DFT results

diantimony trioxide (space group Pccn, orthorhombic) by HSE06@PBE → calculated Eg^dir 2.792 eV [experiment: optical gap 3.3 eV (orthorhombic)]
delafossite LaCuO2, +1.6% (10-10) biaxial strain by GGA-PBEsol → calculated Eg^dir 2.475 eV
Ca2ZrO2Se2 (space group I4/mmm, tetragonal) by HSE → calculated Eg^dir 2.945 eV, G_VRH 54.91 GPa, Hill Young's modulus EH 134.3 GPa, single-crystal elastic constant C11 230.4 GPa, single-crystal elastic constant C12 73.95 GPa, single-crystal elastic constant C13 29.20 GPa
KYO2 (space group P63/mmc), at 10 GPa by HSE → calculated Eg^dir 6.003 eV, G_VRH 66.39 GPa, Hill Young's modulus EH 170.3 GPa, single-crystal elastic constant C11 256.9 GPa, single-crystal elastic constant C12 93.60 GPa, single-crystal elastic constant C13 71.11 GPa
trilithium niobate (space group P2/c, monoclinic) by mBJ → calculated Eg^dir 4.930 eV
Mo2VReTe8 (space group Imm2, orthorhombic), +2% (010) biaxial strain by HSE → calculated Eg^dir 1.011 eV
Cu2TiSe2Te (space group Imm2, orthorhombic), +3% (001) biaxial strain by r²SCAN → calculated Eg^dir 0.635 eV
Pb2CdBeSe4 (space group P3m1, trigonal) by LDA → calculated Eg^dir 1.034 eV
C4O6 (space group P21/c) by MGGAC → calculated Eg^dir 4.354 eV
LiIn5S4Se4 (space group P-42m, tetragonal) by HSE → calculated Eg^dir 2.134 eV
H8TiN2F6 (space group P-3m1, trigonal), 3 GPa by rev-vdW-DF2 → calculated Eg^dir 4.855 eV
ordered Cs0.5Rb0.5LiCdTe2 (space group C222, orthorhombic) by MN12-SX → calculated Eg^dir 2.337 eV, mh* (harmonic average over directions) 0.511 mₑ
8H-SiC (space group P63mc) by evGW0@r2SCAN → calculated Eg^dir 3.909 eV, median photon energy hν for optical transitions 8.671 eV [experiment: SiC (cubic, F-43m): smallest direct gap 6.0 eV (300 K)]
MgIn2HfO6 (space group R-3, rhombohedral), fixed MgLa2HfO6 cell by HSE → calculated Eg^dir 3.377 eV
ordered Sn0.125Ge0.875Se0.125Te0.875 (space group Cm, monoclinic) by HSE → calculated Eg^dir 0.464 eV
NaBe4As2P (space group C2/m, monoclinic) by HSE → calculated Eg^dir 1.792 eV
BeMnSe2 (space group I-42d) by LDA → calculated Eg^dir 1.502 eV
BeCdHgSe3 (space group P3m1, trigonal), +1% (0001) biaxial strain by ωB97X → calculated Eg^dir 5.594 eV
CaWSe4 (space group P2/c, monoclinic) by HSE → calculated Eg^dir 0.932 eV
TeO2 (space group C2) by r2SCANh → calculated Eg^dir 3.848 eV [experiment: TeO2 (alpha-TeO2 (paratellurite), P41212): smallest direct gap 3.79 eV (powder, diffuse reflectance spectroscopy)]
RhC6N6H3 (space group P-31m), +2.4% biaxial strain in the (0001) plane by GLLB-SC → calculated Eg^dir 7.522 eV
MgPb3Sn2S6 (space group P3m1, trigonal), -1% (0001) biaxial strain by PBE0 (remark: doubtful: the step to a band edge, which was taken from another method's bands, may not hold here) → calculated Eg^dir 1.027 eV
CsTl2NbSe4 (space group I-42m), on the lattice of CsTl2NbS4 by GGA-PBEsol → calculated Eg^dir 1.666 eV
TiS2O6 (space group P-3m1, trigonal), fixed ZrS2O6 cell by r2SCAN+D3(BJ) → calculated Eg^dir 1.923 eV